Computed values

Task: estimate the HSE06+D3 result for MgPdO4H2 (Pm, no. 6).
Answer: theoretical VBM–CBM gap 3.07 eV

Q: What does DFT-HSE06 give for cesium tetrafluoroargentate(III) (C2/m, no. 12)?
A: The theoretical VBM–CBM gap is 3.62 eV.

Task: estimate the DFT-PBE result for PrScO3 (Pnma).
Answer: density 5.80 g cm⁻³ and energy relative to competing phases -31 meV per atom
When it is measured, the density is 5.965 g/cm³ (perovskite, from unit-cell volume).

Task: estimate the HSE06+D3 result for Bi2TeSeI2 (Pmn21, no. 31).
Answer: theoretical E_g (direct) 1.87 eV, density 7.49 g cm⁻³ and energy relative to competing phases 17 meV per atom

Q: What does DFT-r2SCAN give for Fe4Ta7Si2C7 (I4/mmm, no. 139)?
A: The density is 11.87 g cm⁻³, the energy relative to competing phases is 52 meV per atom, the atomisation energy per atom is 7.35 eV per atom and the Fermi-level density of states is 0.28 per eV per atom.

Task: estimate the DFT-PBE result for potassium tetrachloroborate (Cc, no. 9).
Answer: ΔH_f -1.38 eV per atom

Task: estimate the DFT-PBE result for AgRbO2 (Cmcm, no. 63).
Answer: atomic volume 22.6 Å³/atom

Q: What does DFT-r2SCAN give for B1 sodium hydride?
A: The shear modulus G is 21.7 GPa and the Young's modulus E is 50 GPa.

Task: estimate the DFT-PBE result for potassium tetrafluoroborate (R3m, no. 160).
Answer: atomic volume 15.4 Å³/atom
Experimentally, KBF4 (Pnma) has a volume of 13.90 Å³/atom (diffraction).

Task: estimate the r²SCAN+D4 result for C2NS2Cl3 (P21/m, no. 11).
Answer: total magnetic moment per atom 0.00 Bohr magnetons per atom

Task: estimate the DFT-r2SCAN result for TiK2P2 (I-42d, no. 122).
Answer: theoretical E_g (direct) 0.93 eV

Q: What does DFT-r2SCAN give for Al5Co2Ta (I4/mmm, no. 139)?
A: The bulk modulus B is 162 GPa.

Q: What does DFT-PBEsol give for tetragonal MnCuAs (P4/nmm) (compare: mixture)?
A: The DFT energy gap at the PBEsol level is 0.00 eV.

Q: What does DFT-r2SCAN give for ScNi4Al (F-43m)?
A: The atomic volume is 12.6 Å³/atom.

Q: What does DFT-r2SCAN give for NiMn2H6 (Immm, no. 71)?
A: The theoretical VBM–CBM gap is 0.00 eV.

Q: What does DFT-r2SCAN give for Nb2HfSi (I-4, no. 82)?
A: The bulk modulus B is 168 GPa.

Q: What does DFT-HSE06 give for chalcopyrite AgGaSe2 (I-42d)?
A: The theoretical VBM–CBM gap is 1.40 eV.
Experiment gives AgGaSe2 (I-42d) a band gap of 1.8 eV (powder, optical band gap).

Task: estimate the DFT-r2SCAN result for Ni4TiTe (F-43m, no. 216).
Answer: maximum atomic magnetic moment μ_max 0.44 μ_B, saturation magnetisation μ_0M_s 0.30 T, magnitude of the spin polarisation P at the Fermi energy 1 % and E(lowest non-FM order) − E(FM) 16 meV per magnetic atom

Q: What does DFT-PBE give for Nb3Mo3Rh2 (R32)?
A: The ΔH_f is -0.16 eV per atom.

Q: What does r²SCAN+rVV10 give for Pt3BrCl5 (C2/m)?
A: The density is 6.48 g cm⁻³ and the atomisation energy per atom is 3.46 eV per atom.

Q: What does DFT-PBE give for scheelite zirconium germanate?
A: The atomic volume is 10.8 Å³/atom.
In the lab, it shows a volume of 10.41 Å³/atom (diffraction).

Q: What does r²SCAN+rVV10 give for Cs2KBiCl6 (P21/c)?
A: The theoretical VBM–CBM gap is 4.47 eV.
When Cs2KBiCl6 (Fm-3m) is measured, the optical gap is 3.35 eV (powder, diffuse reflectance).

Task: estimate the DFT-r2SCAN result for Bi2FeLu6 (P-62m, no. 189).
Answer: ΔH_f -0.43 eV per atom

Q: What does DFT-r2SCAN give for Ni4MgLa (F-43m, no. 216) (remark: the magnetic order is undecided)?
A: The maximum atomic magnetic moment μ_max is 0.24 μ_B, the saturation magnetisation μ_0M_s is 0.09 T, the magnitude of the spin polarisation P at the Fermi energy is 59 % and the E(lowest non-FM order) − E(FM) is 4 meV per magnetic atom.